Simulation summary

Ba₄Nb₂WO₁₂ (R3m, rhombohedral) | HSE06 hybrid DFT | computed energy band gap: 4.18 eV
MgC₂Se₂O₆F₆ (R3̄, rhombohedral) | HSE06+D3 | computed energy band gap: 6.39 eV
Cu₁₆Cd₇NiSn₈S₃₂ (Fmm2, orthorhombic) | r2SCANh | computed energy band gap: 1.07 eV
jeppeite (K2Ti6O13) (C2/m) | HSE06 hybrid DFT | computed energy band gap: 4.50 eV; vs observed: band gap = 3.5 eV (powder)
sodium bromide (P6₃/mmc, hexagonal) | r2SCAN meta-GGA | computed energy band gap: 4.67 eV; vs observed: NaBr (Fm-3m): band gap = 7.4 eV
HgCd4S5 (I-4) | HSE06 hybrid DFT | computed energy band gap: 1.77 eV
ZnGaAsS (Pmn2₁, orthorhombic) | HSE06 hybrid DFT | computed energy band gap: 1.91 eV
Sr₂CuFeO₆ (P4/mmm, tetragonal) | HSE06 hybrid DFT | computed energy band gap: 0.00 eV
Hg19As10Br18 (P-1) | HSE06 hybrid DFT | computed energy band gap: 1.78 eV
Ga₄SnSb₂Te (I4̄, tetragonal) | r2SCAN+rVV10 | computed energy band gap: 0.33 eV
ordered Mg₀.₂₅Zn₀.₇₅Se (P4̄3m, cubic) | G0W0 with spin-orbit coupling | computed energy band gap: 2.94 eV
CuIn₅Te₈ (P4̄2m, tetragonal) | HSE06 hybrid DFT | computed energy band gap: 1.08 eV; vs observed: CuIn5Te8 (alloy, I-42m): band gap = 0.94 eV (UV-vis absorption)